First-principles data

orthorhombic WMoO6 in Pmm2, under biaxial strain of -2.4% in the (001) plane by HSE06@PBE => calculated smallest direct gap 2.546 eV
KCuTiN2 in P-4m2, +1% biaxial strain in the (001) plane by PBEsol => hole mass (harmonic mean over directions) 1.404 m_e, energy relative to the unstrained cell 2.033 meV/atom, mean in-plane stress, positive in tension 2.599 GPa
rhombohedral ScAlN2 in R-3m by B3LYP => calculated smallest direct gap 4.333 eV
H2ZnO2, sheet, in-plane strain: +0.5%, biaxial by PBEsol (remark: without LO-TO splitting) => highest zone-center phonon frequency 3780 cm-1
cubic RbNaSe in F-43m by PBE => volume 36.7 Å³/atom
rhombohedral InScO3 in R-3c by PBEsol => formation energy -2.49 eV/atom
BaSrMg4 in P63mc by PBEsol (remark: doubtful) => density of states within about 0.4 eV of the Fermi level 0.805 states/eV per atom
NbW2Mo2 in Fmmm by PBE => lattice constant a 3.192 Å, lattice constant b 4.518 Å, lattice constant c 22.66 Å, density 13.26 g/cm³, mean distance to the nearest neighbour 2.741 Å, shortest distance from W to its first shell of neighbours 2.734 Å
hexagonal K3Cl2I in P-6m2 by LDA => lattice constant a 4.324 Å, lattice constant c 11.80 Å, density 2.739 g/cm³, mean distance to the nearest neighbour 3.131 Å, shortest distance from I to its first shell of neighbours 3.349 Å, longest distance from I to its first shell of neighbours 3.349 Å
PbAlS2F in P4/mmm, +4.5% shear strain between [001] and [100] by rSCAN => energy relative to the unstrained cell 6.214 meV/atom, shear stress 2.534 GPa
L12 FeNi3, +1.5% uniaxial deformation along [111], cell otherwise fixed by PBEsol => density of states within about 0.2 eV of the Fermi level 0.714 states/eV per atom, mean Fermi velocity 3.332 10⁵ m/s, spin polarisation near the Fermi level -58.94 %, largest spin moment on one atom 2.881 μB, energy relative to the unstrained cell 2.781 meV/atom, uniaxial stress, positive in tension 6.072 GPa; vs lab value: unstrained FeNi3 (Cu3Au type, Pm-3m): ordered moment = 2.97 μB (for Fe, ordered, neutron diffraction)
cubic Mg2Pb in Fm-3m, under 4 GPa pressure by PBE+D3(BJ) => volume 23.9 Å³/atom; vs lab value: Mg2Pb (Fm-3m) at ambient pressure: volume = 26.62 Å³/atom (diffraction)
trigonal LiSbTe2 in P-3m1, -1% [0001] uniaxial strain by MACE-MPA-0 (machine-learned potential) => volume 28.6 Å³/atom
BaSrRu2O6 in Imm2, +2% biaxial strain in the (001) plane by LDA => calculated band gap 0.00 eV
TiN by LAK => formation energy -1.82 eV/atom; vs lab value: formation enthalpy = -336.2 kJ/mol, or -1.742 eV/atom (B1, 298 K)
vacancy-ordered double perovskite Cs2TeI6 by LDA => calculated band gap 0.93 eV; vs lab value: optical gap = 1.52 eV (optical)